Calculated properties

| crystal | space group | system | functional | remark | electron work function [eV] | lab value |
|---|---|---|---|---|---|---|
| (112̄0)-oriented CuZnO₂ surface | P3m1 | 4.8 Å film | PBE+U | - | 5.54 | - |
| B20 CoGe | P213 | (001) surface, 13.9 Å film | DFT (LDA) | - | 4.53 | - |
| galena (PbS) | Fm-3m | (110) surface, 10.4 Å film | DFT-PBEsol | - | 4.26 | PbS (Fm-3m): work function 4.8 eV |
| (112̄0)-oriented CoNiSi₄ surface | R3̄m | 3.8 Å film | DFT-r2SCAN | - | 4.74 | - |
| InAlN2 | R-3m | (11-20) surface, 9.2 Å film | DFT (LDA) | - | 4.81 | - |
| (010)-oriented Li₂CuO₂ surface | Immm | 7.4 Å film | WC | - | 3.45 | - |
| (110)-oriented TaCo₂Al surface | P4/mmm | 9.8 Å film | DFT-r2SCAN | - | 4.63 | - |
| (001)-oriented Ta₂WSi₆ surface | C222 | 13.0 Å film | DFT-r2SCAN | - | 3.98 | - |
| HfSn₂Te₅Se | - | two-dimensional (2D) nanosheet | DFT-PBEsol | doubtful | 5.36 | - |
| (010)-oriented Co₂AgCu surface | Cm | 3.9 Å film | DFT-PBEsol | - | 4.45 | - |
| Ca₂CuO₂Br₂ | I4/mmm | two-dimensional (2D) nanosheet, 3 layers | PBE+D3(BJ) | - | 5.48 | - |
| (112̄0)-oriented NiAs-type PdSb surface | - | 8.1 Å film | DFT-PBE | - | 4.67 | - |
| (100)-oriented marcasite-type OsSb₂ surface | - | 6.0 Å film | DFT-HSE06 | doubtful | 4.81 | - |
| RuCoNiAl6 | P3m1 | (11-20) surface, 4.0 Å film | DFT-PBEsol | - | 4.36 | - |
| CoNiSi2 | P21 | (001) surface, 4.4 Å film | DFT-PBEsol | - | 4.81 | - |
| PTaC₂ | - | tin incorporated on the phosphorus sublattice (SnP) (4-fold site) in a sheet, 1 in 8 | DFT-PBE | doubtful | 5.60 | - |
| (112̄0)-oriented Sc₂In surface | P6₃/mmc | 7.5 Å film | DFT-PBEsol | - | 3.89 | - |
| Sn3S5Se | - | I substituting for S (site 1 of 2) in a sheet, 5% I | DFT-PBE | - | 5.27 | - |
| (001)-oriented rock-salt LuBi surface | Fm3̄m | 15.3 Å film | WC | - | 3.91 | - |
| (010)-oriented WMo surface | Cmmm | 4.5 Å film | PBE+rVV10L | - | 4.60 | - |
| Rb2SbCl6 | - | (111) film, about 12 Å thick | BLYP | - | 5.07 | - |
| Co2GeSi | P21 | (001) surface, 17.8 Å film | DFT-PBE | - | 4.35 | - |
| (001)-oriented cubic ScB₁₂ surface | - | 3.7 Å film | DFT-PBEsol | - | 5.91 | - |
| (010)-oriented Ta₂NbCN₂ surface | Amm2 | 18.3 Å film | DFT-PBEsol | - | 4.52 | - |
| (110)-oriented PtNiGeSi surface | Pmc2₁ | 9.1 Å film | PW91 | - | 4.79 | - |
| YPb3 | Pm-3m | (111) surface, 8.5 Å film | DFT-r2SCAN | - | 3.80 | - |
| PdAg₂ | - | (001) slab, about 9 Å thick ({110} on the underlying cubic axes), with Li for the outermost Ag | DFT (LDA) | - | 3.23 | - |
| (100)-oriented TiPdSi₂ surface | Pmn2₁ | 9.8 Å film | DFT (LDA) | - | 4.56 | - |
| WSeTe | - | neutral tungsten on the tellurium site (WTe) in a sheet, under +1.2% of biaxial strain in its plane, 36-atom cell | DFT-PBEsol | doubtful | 4.39 | - |
| (001)-oriented pyrite-type IrTe₂ surface | - | 6.5 Å film | DFT-PBE | - | 4.57 | IrTe2 (P-3m1): work function 5.3 eV (single crystal, (001) face, 298 K, photoemission secondary-electron edge) |
| (010)-oriented TaNbC₂ surface | C2/m | 6.3 Å film | DFT-PBEsol | - | 4.18 | - |
| (112̄0)-oriented PdCoO₂ delafossite surface | - | 5.7 Å film | DFT-PBEsol | - | 4.74 | PdCoO2 (R-3m): work function 7.8 eV (single crystal, (0001) face, scanning tunnelling microscopy) |